Calculated properties

Crystal; Space group; System; Theory; Remark; Result; observed
Mg-Ag-Ga-Al compound Mg3Ag2Ga4Al2; P-3m1; -; GGA-PBEsol; -; density of states within about 0.4 eV of the Fermi energy 0.293 states/eV per atom; -
Sr2AgCu3Sb4 (strontium silver copper antimonide); C222; substitutional Ba impurity at the Sr site, 1 of 6 replaced; BEEF-vdW; -; density of states within about 0.4 eV of the Fermi energy 0.315 states/eV per atom; -
LiSnBr3 (lithium tin bromide); P21/m; (0 1 0) surface, 6.5 Å thick layer; MS2; -; ionization potential (IP) 5.99 eV; -
NbCr2Se6; C2/m; neutral Cr vacancy, 27-atom cell; PBEsol+DMFT; -; "largest long-lived d-shell local moment in the paramagnetic state 3.014 μB; maximum short-time (τ = 0) d-shell moment 3.284 μB"; -
Ba2Pd3As3 (barium palladium arsenide); Immm; neutral vacant Ba site (next to 6 As and 8 Pd), 32-site supercell; GGA-PBEsol; -; density of states within about 0.4 eV of the Fermi energy 0.466 states/eV per atom; -
Ta-W-Cr compound Ta3W4Cr; P4/mmm; substitutional Mo impurity at the Cr site, 1 of 4 replaced; AM05; doubtful: it includes the strain energy of another functional's geometry; substitution energy E_sub -0.44 eV; -
YFeIrSi2 (yttrium iron iridium silicide); I-4m2; -; r²SCAN; -; density of states within about 0.4 eV of the Fermi energy 0.473 states/eV per atom; -
Al7Cd2GeAs8S2; R3m; middle dopant–dopant configuration; GGA-PBEsol; doubtful: a label or description may not fit the structure that was computed; E_int of the pair (< 0 for attraction) 0.014 eV; -
ZrIrP (zirconium iridium phosphide); Pnma; substitutional Te impurity at the P site, 1 of 8 replaced; r2SCAN+D3(BJ)-ATM+SOC; -; density of states within about 0.4 eV of the Fermi energy 0.313 states/eV per atom; -
Pt8Ge (platinum germanide); I4/mmm; (0 0 1) surface, 4.0 Å thick layer; GGA-PBEsol; -; WF 5.64 eV; -
Rh-Pd-Ni compound RhPd4Ni4; I4/mmm; (1 1 0) surface, 11.2 Å thick layer; r²SCAN; -; WF 4.84 eV; -
ZrNb2C3 (zirconium niobium carbide); Immm; -; HSE; -; density of states within about 0.2 eV of the Fermi energy 0.258 states/eV per atom; -
Zr3GeO8; Fmm2; H substituting for O (4-fold site), 1 in 16; optB88-vdW; doubtful: it includes the strain energy of another functional's geometry; substitution energy E_sub 5.31 eV; -
T′-Ni3La4O8; -; -; GGA-PBEsol; -; "unit cell dimension a 3.896 Å; lattice parameter c 26.07 Å"; a = 3.963, c = 26.037 Å (15 K, neutron powder diffraction)
HfMoN2 (hafnium molybdenum nitride); Pnma; (0 1 0) surface, 6.0 Å thick layer; r²SCAN; -; "mean NN distance 2.046 Å; vertical distance between the film's topmost and bottommost nuclei 4.526 Å; shortest interatomic distance d_min 2.001 Å"; -
Sc3NiAu2; P-3m1; (10-10) surface, 12.1 Å film; GGA-PBEsol; -; WF 3.41 eV; -
Ga2CdGeN4; I-42m; -; GGA-PBEsol; doubtful; static εr 11.4; -
HfNb2WN4; P-6m2; neutral W vacancy, 32-atom cell, from the pure elements; SOGGA11; -; energy of formation -0.67 eV; -
4Hb-TaS2; P63/mmc; Rh substituting for Ta (site 1 of 2), 1 in 12; HSE06+D3(BJ); doubtful: the cells may differ in a second way, such as a distortion that only some of them made, so their differences needn't come from the stated change; density of states within about 0.4 eV of the Fermi energy 0.354 states/eV per atom; -
SnGe2Si4; R3m; neutral vacant Si site (site 5 of 8), vs. pure elements, 42 atoms/cell; DFT-LDA; doubtful: it includes the strain energy of another functional's geometry; energy of formation 1.78 eV; -
TiW2SiC4 (11-20) surface; P3m1; 8.0 Å thick layer; r²SCAN; -; "mean NN distance 1.931 Å; vertical distance between the film's topmost and bottommost nuclei 7.229 Å; shortest interatomic distance d_min 1.793 Å"; -
VSnS4 (vanadium tin sulfide); P21/c; neutral vacant S site (next to 1 S and 1 V), 24-site supercell; HSE; -; "density of states within about 0.4 eV of the Fermi energy 0.236 states/eV per atom; spin polarisation of the electronic states near the Fermi level 30.19 %; total spin moment ms of the cell 5.781 μB; highest spin moment of any atom 1.758 μB"; -
Ta6CrRu; I4/mmm; -; r2SCAN+rVV10; -; mean atomic volume 16.5 Å³ per atom; -
φ-AgIn2; I4/mcm; -; MS-PBEl; doubtful; density of states within about 0.4 eV of the Fermi energy 0.352 states/eV per atom; -
ordered Hg0.6Zn0.4Te (1 0 0) surface; C2; 20.0 Å thick layer; vdW-DF3-opt2; -; ionization potential (IP) 5.34 eV; -
Ag6InSb (silver indium antimonide); P4/mmm; neutral vacant Sb site, vs. pure elements, 32 atoms/cell; PET-MAD-S 1.6 (machine-learned potential); -; energy of formation 0.92 eV; -
Ag2HgO4 (silver mercury oxide); I41/a; -; MACE-MPA-0 (machine-learned potential); -; "elastic tensor component C44 29.14 GPa; ν (Hill average) 0.347; vL (polycrystal) 3.714 km s⁻¹; isotropic aggregate VS 1.795 km s⁻¹; elastic Debye temperature θD 251.8 K"; -
Os2PO5; I41/amd; -; r²SCAN; -; E_f -1.06 eV atom⁻¹; -
FrCuAs (francium copper arsenide); C2/m; (1 1 0) surface, 11.9 Å thick layer; r²SCAN; -; ionization potential (IP) 3.79 eV; -
HfV6Sn6; P6/mmm; -; PET-MAD-S 1.6 (machine-learned potential); -; "elastic tensor component C44 69.54 GPa; ν (Hill average) 0.228; vL (polycrystal) 5.031 km s⁻¹; isotropic aggregate VS 2.986 km s⁻¹; elastic Debye temperature θD 375.9 K"; -
Mo-Pd compound MoPd4; R-3m; (10-11) surface, 4.7 Å thick layer; r2SCAN+D3(BJ)-ATM; doubtful; density of states within about 0.2 eV of the Fermi energy 1.183 states/eV per atom; -
MoPd12; Im-3; -; r²SCAN; -; computed bandgap energy 0.00 eV; -